Calculated properties

ordered In₀.₅Ga₀.₂₅Al₀.₂₅N in Pm, uniaxial [010] strain of +1% by LDA → calculated band-gap energy 0.6 eV
TiMo₂SnS₈ in C2/m, uniaxial [100] strain of +0.75% by GFN1-xTB (tight binding) (remark: doubtful: it relaxed to a cell whose proportions differ from the given one's by over 8%) → atomic volume 20 Å3/atom
alumotantite (AlTaO₄), -3% biaxial strain in (100), no Poisson relaxation by PBE → average nearest-neighbor distance 1.861 Å, minimum first-shell coordination distance d_min of Al 1.843 Å, d_max from Al to its first coordination shell 1.888 Å
ordered Hf₀.₅Zr₀.₅O₂ in P4̄m2 by CHGNet 0.3.0 (machine-learned potential) → atomic volume 12 Å3/atom
ordered Sn₀.₁₂₅Ge₀.₁₂₅Si₀.₇₅ in P4̄2m, uniaxial [110] strain of +0.75% by PBE → mean ε_trans -0.155 %
Ga3AlN2As2 in P3m1 by PBEsol → ΔEf -0.2 eV/atom
SnBiSbTe4, sheet by r2SCAN (remark: doubtful) → IP 5.2 eV
Sn2SbI in P-6m2 by PBEsol (remark: without LO-TO splitting) → highest Γ-point phonon frequency 141 1/cm
BaLaGaO₄ in I4mm, uniaxial [001] strain of +1.5% by PBE → lowest Γ-point phonon frequency excluding acoustic modes (imaginary reported as negative) 71.90 1/cm, mean high-frequency relative permittivity 4.773, direction-averaged n(0) 2.185, birefringence (ne − no) 0.093
Mg3SeTe2 in P3m1 by r2SCAN → theoretical density 3.625 g/cm3, average nearest-neighbor distance 2.679 Å, unit-cell parameter a 4.452 Å, c-axis lattice parameter 21.73 Å, ⟨d⟩ from the Mg site to its 4 NNs 2.726 Å
ordered Si₀.₅Ge₂.₅N₄ in Pm by PET-OMat-S (machine-learned potential) → lowest Γ-point phonon frequency excluding acoustic modes (imaginary reported as negative) 113.3 1/cm
chalcopyrite CuInS2 in I-42d by PBE → unit-cell parameter a 5.578 Å, c-axis lattice parameter 11.24 Å, theoretical density 4.607 g/cm3, average nearest-neighbor distance 2.378 Å; vs experiment: a = 5.528, c = 11.08 Å (chalcopyrite, 298 K), density 4.8 g/cm³ (roquesite)
NbRu3O8 in Cmmm by GFN1-xTB (tight binding) → lowest Γ-point phonon frequency excluding acoustic modes (imaginary reported as negative) -118.3 1/cm
NaS in F4̄3m by PET-OMat-S (machine-learned potential) → atomic volume 32 Å3/atom; vs experiment: NaS (R-3m): volume 26.23 Å³/atom (diffraction)
InGa3O6 in Cm, -2% biaxial strain in the (010) plane by r2SCAN → calculated band-gap energy 2.4 eV; vs experiment: (In0.25Ga0.75)2O3 (alloy): band gap 4.55 eV (PLD film)
zinc-blende Si₀.₅Ge₀.₅ by PBEsol (remark: doubtful: it includes the strain energy of another functional's geometry) → ΔE relative to Imm2 6.45 meV/atom
Hf2Sn2SeS7 in P1, +0.5% biaxial strain in the (001) plane by PBEsol (remark: doubtful: the gap is so narrow that the bands may be inverted) → hole conductivity effective mass (directional harmonic mean) 0.484 m_e
Cr₄MoN₅ in P6̄m2 by PBE → N(E) within ~0.2 eV of EF 0.692 states/eV per atom
Al₄B₄N₄As₃P in P6̄m2 by PBE+D3(BJ) (remark: without LO-TO splitting) → highest Γ-point phonon frequency 1003 1/cm
ordered W₀.₅Mo₀.₅S₁.₇₅Se₀.₂₅ in Pm, uniaxial [010] strain of -1% by PBE+D3(BJ) → unit-cell parameter a 5.495 Å, lattice parameter b 3.136 Å, c-axis lattice parameter 12.22 Å, theoretical density 6.805 g/cm3, average nearest-neighbor distance 2.409 Å, minimum first-shell coordination distance d_min of W 2.396 Å
FeNiB₂ in Imma, +1.5% (001) biaxial strain by PBEsol → d_max from B to its first coordination shell 2.153 Å, out-of-plane strain normal to (001) -1.067 %
ordered Sc₁.₅Al₁.₅YN₄ in Cm, -2.4% biaxial strain in (010), no Poisson relaxation by r2SCAN → average nearest-neighbor distance 2.033 Å, minimum first-shell coordination distance d_min of N 1.893 Å, d_max from N to its first coordination shell 2.358 Å
Pb₃ZrHfSnO₉ in Pm, uniaxial [100] strain of -0.5% by revPBE (remark: doubtful) → average electron effective mass 0.38 m_e
NbWSe₂Te₂ in P3m1, uniaxial [11̄00] strain of +3.6% by rev-vdW-DF2 → N(E) within ~0.2 eV of EF 0.568 states/eV per atom, energy relative to the unstrained structure 11.02 meV/atom, uniaxial normal stress (compression negative) 4.234 GPa
SnTe, 2D sheet, uniaxial strain of +1.5% in the sheet plane, transverse to the shortest primitive vector by PBE (remark: doubtful: the k-points may have missed a band edge, or a crossing of bands) → IP 4.1 eV
SnCuPF in P4/mmm by PET-MAD-S 1.6 (machine-learned potential) → elastic stiffness constant C44 18.78 GPa, ν_VRH 0.291, polycrystalline longitudinal elastic wave velocity vl 4.643 km s⁻¹, S-wave velocity of the polycrystalline material 2.518 km s⁻¹, ΘD (elastic) 322.9 K
ordered CdS₀.₆Se₀.₄ in I4̄m2 by PBEsol → average electron effective mass 0.08 m_e
ordered GeS₀.₂₅Se₀.₆₂₅Te₀.₁₂₅ in Pm, uniaxial [100] strain of +2% by rev-vdW-DF2 → atomic volume 24 Å3/atom
BaSnO₃ in Pm3̄m, in the BaFeO₃ lattice by PET-OMat-S (machine-learned potential) → bulk modulus B 229 GPa; vs experiment: unstrained BaSnO3 (Pm-3m): bulk modulus 145.8 GPa (polycrystal, 95% dense, ultrasonic pulse-echo)
Ca₃H₂I₄ in I4/mmm, under 1.5 GPa by PBE → atomic volume 36 Å3/atom
ordered W₀.₅Mo₀.₅Al₅ in P312 by PBEsol (remark: doubtful: it includes the strain energy of another functional's geometry) → ΔEf -0.2 eV/atom
Hf2ZrSSe5 in P3m1, -0.8% biaxial strain in the (0001) plane by LDA → energy relative to the unstrained structure 1.230 meV/atom, average in-plane stress (tensile positive) -1.002 GPa